Simulation summary

When KRuO4 (potassium ruthenium oxide) (space group No. 88) is calculated with DFT (PBEsol), the calculated band gap Eg is 0.00 eV. We ran PBE+D3(BJ) on WMo2ReS8 (tungsten molybdenum rhenium sulfide) (space group No. 156) (+1% biaxial strain in the (0001) plane, other dimensions held) and found that its calculated band gap Eg is 0.00 eV. We ran DFT-LDA on InGaCdO4 (indium gallium cadmium oxide) (space group No. 160) (on the lattice of InGaZnO4) and found that its calculated band gap Eg is 0.82 eV. In the lab, CdSnO3 (Pnma) shows an optical gap of 3.0 eV (at an unstated temperature). We ran r2SCAN+D3(BJ) on CdSnO3 (cadmium tin oxide) (space group No. 155) and found that its calculated band gap Eg is 1.05 eV. When the Cr-Ni compound CrNi3 (space group No. 166) (-3.6% biaxial strain in the (0001) plane, other dimensions held) is calculated with DFT (PBEsol), the calculated band gap Eg is 0.00 eV. Experiment gives unstrained SnS (orthorhombic, Pnma) a band gap of 1.08 eV (single crystal, 300 K, indirect, optical absorption). We ran r2SCAN meta-GGA on orthorhombic SnS (space group No. 62) (+1.2% biaxial strain in the (100) plane) and found that its calculated band gap Eg is 1.31 eV. We ran GLLB-SC on Cu2ZnZrS4 (copper zinc zirconium sulfide) (space group No. 121) and found that its calculated band gap Eg is 2.38 eV. We ran DFT (PBE) on Mg2GeSiO6 (space group No. 146) (R3 order with 100% unlike pairs) and found that its calculated band gap Eg is 3.35 eV. When Sr2H2ClBr (space group No. 99) (+4.5% shear strain between [110] and [001]) is calculated with DFT (PBEsol), the calculated band gap Eg is 3.67 eV. When TiO2 (anatase, I41/amd) is measured, the band gap is 3.2 eV (bulk value). We ran HSEsol on TiO2 (space group P6222) and found that its calculated band gap Eg is 4.84 eV. We ran DFT (PBEsol) on TiWO5 (titanium tungsten oxide) (space group No. 5) and found that its calculated band gap Eg is 2.22 eV. When SrAl2HfO6 (strontium aluminum hafnium oxide) (space group No. 155) (at 3 GPa) is calculated with HSE06@PBE, the calculated band gap Eg is 5.69 eV. We ran DFT-LDA on Ni3Y2PCl (space group No. 160) and found that its calculated band gap Eg is 0.00 eV. When insoluble anhydrite (CaSO4) (-2.4% biaxial strain in the (001) plane) is calculated with HSE06@PBE, the calculated band gap Eg is 8.30 eV. We ran PBE+D3 on NaBS2 (space group No. 14) (+0.75% biaxial strain in the (001) plane) and found that its calculated band gap Eg is 2.08 eV. We ran PBE0@PBE on ordered Ge0.5Si0.5O2 (space group No. 7) (+3% biaxial strain in the (001) plane) and found that its calculated band gap Eg is 7.32 eV. We ran PBE+D3(BJ) on VCl2 (space group C2/m) and found that its calculated band gap Eg is 1.33 eV. When LaYGa2O6 (lanthanum yttrium gallium oxide) (space group No. 123) (at 3 GPa) is calculated with DFT (PBE), the calculated band gap Eg is 3.04 eV. In the lab, YPO4 (I41/amd) shows an optical gap of 8.55 eV (powder, 7 K, exciton peak in VUV luminescence excitation spectrum). We ran PBE0+D3(BJ)-ATM on xenotime YPO4 (space group I41/amd) and found that its calculated band gap Eg is 8.54 eV. We ran DFT (PBEsol) on AlB6N4P3 (space group No. 8) and found that its calculated band gap Eg is 0.00 eV. In experiments on La2ZnTiO6 (P21/c), the band gap is 3.9 eV (powder, diffuse reflectance). We ran HSE03 on La2ZnTiO6 (lanthanum zinc titanium oxide) (space group No. 148) and found that its calculated band gap Eg is 4.47 eV. As measured, unstrained AlSb (zincblende, F-43m) has a band gap of 1.62 eV. We ran GW (G0W0@PBE) on AlSb (aluminum antimonide) (-4.5% biaxial strain in the (001) plane) and found that its calculated band gap Eg is 1.21 eV. Experimentally, BaSnP2O8 (C2/m) has an optical gap of 3.65 eV (UV absorption edge, UV-Vis absorption). We ran HSE06 hybrid DFT on BaSnP2O8 (space group C2/m) and found that its calculated band gap Eg is 5.48 eV. Measurements on Nb2O5 (amorphous) find a band gap of 3.4 eV. We ran PBE+D2 on Nb2O5 (niobium oxide) (space group No. 139) and found that its calculated band gap Eg is 1.08 eV. We ran vdW-DF-C09 on YH2F (space group No. 123) (at 3 GPa) and found that its calculated band gap Eg is 2.26 eV. We ran GW (G0W0@PBE) on GaScAl2O6 (gallium scandium aluminum oxide) (space group No. 146) (-2.25% biaxial strain in the (0001) plane) and found that its calculated band gap Eg is 7.34 eV. When TiSiO4 (space group No. 3) (+3.6% biaxial strain in the (001) plane, other dimensions held) is calculated with revTPSS, the calculated band gap Eg is 3.63 eV. When NbTaLiCsO6 (space group No. 160) is calculated with DFT-LDA, the calculated band gap Eg is 2.52 eV. When HfSTe (space group No. 156) is calculated with r2SCAN+rVV10 (remark: doubtful: so small a gap may close between the k-points), the calculated band gap Eg is 0.04 eV. When Ni3PtGe2Si2 (space group No. 6) (+1% uniaxial strain along [010]) is calculated with DFT-LDA, the calculated band gap Eg is 0.00 eV. In the lab, unstrained SrTiO3 (Pm-3m) shows a band gap of 3.2 eV (bulk). When cubic SrTiO3 (space group Pm-3m) (-2.4% biaxial strain in the (110) plane) is calculated with GW (G0W0@PBE), the calculated band gap Eg is 3.19 eV. In the lab, unstrained In0.5Ga0.5P (alloy, F-43m) shows a band gap of 1.9 eV (298 K, direct, disordered, lattice-matched to GaAs, spectroscopic ellipsometry). We ran GW (G0W0@PBE) on ordered In0.5Ga0.5P (space group No. 156) (+1.5% biaxial strain in the (0001) plane) and found that its calculated band gap Eg is 1.07 eV.